Ag2AuIn (space group P3m1), (11-20) surface, 7.5 Å film / r²SCAN / calculated bandgap: 0.00 eV
CaY2Te3, slab cut parallel to the (010) plane, around 9 angstroms thick, outermost calcium swapped out for magnesium / HSE06 / workfunction: 2.83 eV
In2Ga2PAs3 (space group Pm), N substitutional on As (site 6 of 6), on 1 of 12 sublattice sites / HSE06 / calculated occupied-unoccupied gap: 0.028 eV
Rb2NaRhBr6 (space group P-3m1), (10-10) surface, 12.7-Å-thick slab / PBEsol / surface energy: 0.09 J/m^2
BaCu2P2 (space group P4/nmm), (100) surface, 6.3-Å-thick slab / HSE06 / workfunction: 3.88 eV
hexagonal perovskite Ba3LaRu2O9 / r²SCAN / max. atomic spin moment ms: 1.539 μB [lab value: ordered moment = 1.3 μB (6-layer polytype, for Ru, 1.5 K, neutron powder diffraction)]
Pd6SnTe2 (space group Cm) / PBEsol / density of states within about 0.4 eV of the Fermi energy: 0.452 states/eV per atom
2H-ZnS, Mo substitutional on Zn, on 1 of 18 sublattice sites / HISS (remark: doubtful) / calculated widest DOS gap near the Fermi level EF: 2.159 eV [lab value: undoped ZnS (P63mc): band gap = 3.87 eV]